formula & space group & system & experiment & method & remark & result \\
\hline
orthorhombic intermetallic SrLiIn$_{4}$Pd$_{2}$ & Immm & - & - & DFT-HSE06 & without LO-TO splitting & highest Γ-point phonon frequency 450 cm^-1 \\
MgHg3Te4 & P-43m & - & - & DFT-r2SCAN & - & frequency of the highest optical mode at Γ in the computed cell 242.1 cm^-1; mixing enthalpy with respect to F$\bar{4}$3m HgTe and F$\bar{4}$3m MgTe 12.12 meV atom⁻¹ \\
tetragonal Ga$_{5}$SbAs$_{4}$ & I$\bar{4}$ & - & - & DFT-PBEsol & doubtful: the gap is so narrow that the bands may be inverted & reciprocal of the direction-averaged inverse hole effective mass 0.050 m₀ \\
cubic AlB$_{3}$N$_{4}$ & P$\bar{4}$3m & [110] axis strained uniaxially by -0.5% & - & DD-RSH-CAM & - & theoretical VBM–CBM gap 5.78 eV \\
hexagonal TlGaSSe & P6$_{3}$mc & (0001)-plane biaxial strain: +3.6%, cell clamped out of plane & - & SCAN+rVV10 & - & E(ε) − E(0) 21.94 meV atom⁻¹; average in-plane stress (tensile positive) 3.177 GPa \\
TaNbAs4 & P1 & - & - & DFT-r2SCAN & - & cell volume per atom 18.1 A^3/atom \\
tetragonal strontium copper oxide SrCu$_{2}$O$_{2}$ & I4$_{1}$/amd & [001] axis strained uniaxially by -2% & - & r²SCAN+D4 & without LO-TO splitting & highest Γ-point phonon frequency 631 cm^-1 \\
α-cristobalite germanium(IV) oxide & P4$_{1}$2$_{1}$2 & - & GeO2 (rutile, P42/mnm): band gap = 4.68 eV (10 K, optical absorption) & DFT-HSE06 & - & theoretical VBM–CBM gap 5.35 eV \\
trigonal potassium lanthanum selenide KLaSe$_{2}$ & P$\bar{3}$m1 & - & - & PET-OMAD-S (machine-learned potential) & - & frequency of the lowest Γ-point optical mode (negative values denote imaginary frequencies) 69.66 cm^-1; κ$_{l}$,avg (300 K) 1.580 W/mK; κ$_{L}$ (⊥ c, 300 K) 1.780 W/mK; c-axis lattice thermal conductivity at 300 K 1.179 W/mK; mean phonon thermal conductivity κ$_{ph}$ at 300 K, excluding phonon-isotope scattering 1.589 W/mK \\
tetragonal ruthenium silicide RuSi$_{2}$ & I4/mcm & - & - & SevenNet-0 (machine-learned potential) & - & cell volume per atom 14.4 A^3/atom \\
monoclinic La$_{3}$NOSe$_{2}$ & C2/m & - & - & DFT-r2SCAN & - & mean separation ⟨d⟩ between selenium and its 6 closest neighbors 3.205 angstrom \\
monoclinic AsSeI & P2$_{1}$/m & - & - & rev-vdW-DF2 & doubtful & reciprocal of the direction-averaged inverse hole effective mass 0.692 m₀ \\
MgYScPt2 & I-4m2 & +0.5% biaxial strain in the (001) plane & - & DFT-r2SCAN & - & ε$_{zz}$ (z normal to the (001) plane) -0.442 % \\
hexagonal intermetallic TaAu$_{2}$ & P6/mmm & - & - & LAK & - & density of states within about 0.4 eV of the Fermi energy 0.324 states/eV per atom \\
orthorhombic magnesium cadmium sulfide MgCd$_{4}$S$_{5}$ & Imm2 & - & - & DFT-PBEsol & - & ε(0) 9.0 \\
rhombohedral intermetallic Zr$_{2}$VIn$_{3}$ & R$\bar{3}$m & - & - & DFT-HSE06 & - & frequency of the lowest Γ-point optical mode (negative values denote imaginary frequencies) 33.25 cm^-1 \\
Au2Ag5 & C2/m & - & - & OFR2 & - & density of states within about 0.2 eV of the Fermi energy 0.259 states/eV per atom \\
hexagonal scandium rhodium boride ScRh$_{3}$B$_{2}$ & P6/mmm & - & - & PET-MAD-S 1.6 (machine-learned potential) & - & cell volume per atom 12.5 A^3/atom \\
CsK2CeCl6 & R3 & - & - & MACE-MPA-0 (machine-learned potential) & - & B$_{0}$ 11 GPa \\
wurtzite ZnO & P63mc & - & cohesive energy = 728.18 kJ/mol (enthalpy of atomisation at 298.15 K) & AFQMC & - & cohesive energy (E$_{coh}$) 3.817 eV/atom \\
hexagonal rubidium cesium indium selenide RbCsIn$_{2}$Se$_{4}$ & P$\bar{6}$m2 & fixed RbCsSc$_{2}$Se$_{4}$ cell & - & DFT-r2SCAN & - & theoretical VBM–CBM gap 1.84 eV \\
trigonal Zn$_{3}$S$_{2}$Se & P31m & - & - & PET-OMat-S (machine-learned potential) & - & cell volume per atom 21.3 A^3/atom \\
tetragonal tin(IV) oxide & I$\bar{4}$ & - & SnO2 (P42/mnm): highest zone-centre phonon = 781 cm⁻¹ (Raman) & DFT-r2SCAN & without LO-TO splitting & highest Γ-point phonon frequency 847 cm^-1 \\
TiPt6Pd & P4/mmm & at 5 GPa & - & DFT-HSE06 & - & cell volume per atom 14.7 A^3/atom \\
rhombohedral barium titanium trisulfide & R$\bar{3}$c & - & - & DFT-HSE06 & - & ρ 4.235 g/cm^3; mean nearest-neighbour (NN) spacing 2.560 angstrom; a-axis length 6.816 angstrom; unit-cell edge length c 16.45 angstrom; mean separation ⟨d⟩ between titanium and its 6 closest neighbors 2.411 angstrom \\
TaMo5 & Cmmm & - & - & DFT-PBEsol & without LO-TO splitting & highest Γ-point phonon frequency 262 cm^-1 \\
hexagonal magnesium lanthanum mercury phosphide Mg$_{2}$LaHgP$_{3}$ & P6$_{3}$/mmc & - & - & PBE0 & - & theoretical minimum direct band gap 1.291 eV \\
monoclinic magnesium lead tin sulfide MgPb$_{2}$SnS$_{4}$ & P2/m & +2.4% [100] uniaxial strain, lateral dimensions fixed & - & DFT-r2SCAN & - & frequency of the lowest Γ-point optical mode (negative values denote imaginary frequencies) -29.81 cm^-1 \\
hafnium lead carbide MAX phase & - & (0001) in-plane biaxial strain of -1.5% & - & DFT-PBEsol & - & density of states within about 0.2 eV of the Fermi energy 0.418 states/eV per atom; E(ε) − E(0) 6.662 meV atom⁻¹; average in-plane stress (tensile positive) -3.649 GPa \\
tetragonal ytterbium scandium indium oxide Yb$_{2}$ScInO & P4/mmm & - & - & PBEsol+U & - & cell volume per atom 19.3 A^3/atom \\
monoclinic In$_{3}$PAsSb & Cm & - & - & PET-OMAD-S (machine-learned potential) & without LO-TO splitting & highest Γ-point phonon frequency 303 cm^-1 \\
hexagonal intermetallic Ti$_{4}$Mg$_{3}$ & P6/mmm & - & - & DFT-PBEsol & - & frequency of the lowest Γ-point optical mode (negative values denote imaginary frequencies) 32.30 cm^-1 \\